formula; symmetry; functional; shear modulus [GPa]; Young's modulus [GPa]; experimental value
CoRuAl2; Fm-3m; r2SCAN meta-GGA; 127; 310; -
Mg4MnNbN6; C2; r2SCAN meta-GGA; 127; 310; -
Ba4GeSe2; I-42d; r2SCAN meta-GGA; 17; 42; -
LaPaO4; I41/amd; DFT (PBEsol); 71; 190; -
Ni2Cu4Ag4Al5; I4/mmm; r2SCAN meta-GGA; 47; 127; -
indium antimony telluride; P-3m1; r2SCAN meta-GGA; 26; 66; -
MgIn2Se4; I-4; r2SCAN+rVV10; 16; 42; -
TiTaCr2C3; Cm; DFT (PBEsol); 158; 391; -
NaSr6Nb16O32; Pmm2; r2SCAN meta-GGA; 53; 138; -
GdSc15O24; R-3; r2SCAN meta-GGA; 84; 217; -
Li3BiO3; R-3; r2SCAN+rVV10; 26; 60; -
matlockite-type lead fluoride iodide; -; r2SCAN+rVV10; 15; 37; -
ordered In0.5Ga0.5S; C2/c; r2SCAN+rVV10; 8; 22; -
Zr6Ti12TaSbO40; P2; r2SCAN meta-GGA; 79; 207; -
K2MoSi3O9; P-1; r2SCAN+U; 40; 103; -
thortveitite (Sc2Si2O7); C2/m; r2SCAN meta-GGA; 78; 204; Young's modulus 229 GPa (beta (type C), ceramic, 300 K, nanoindentation)